Q: What does SevenNet-0 (machine-learned potential) give for Mn3FeTe4 (P-3m1)?
A: The volume is 21.5 Å³/atom.

Task: estimate the DFT-PBE result for KBr (Pm-3m).
Answer: volume 33.0 Å³/atom
In experiments on KBr (Fm-3m), the volume is 35.69 Å³/atom (diffraction).

Task: estimate the DFT (LDA) result for HfTiN2 (P4/mmm).
Answer: volume 10.2 Å³/atom

Task: estimate the PBE+D3(BJ) result for 3R-niobium disulfide.
Answer: volume 18.5 Å³/atom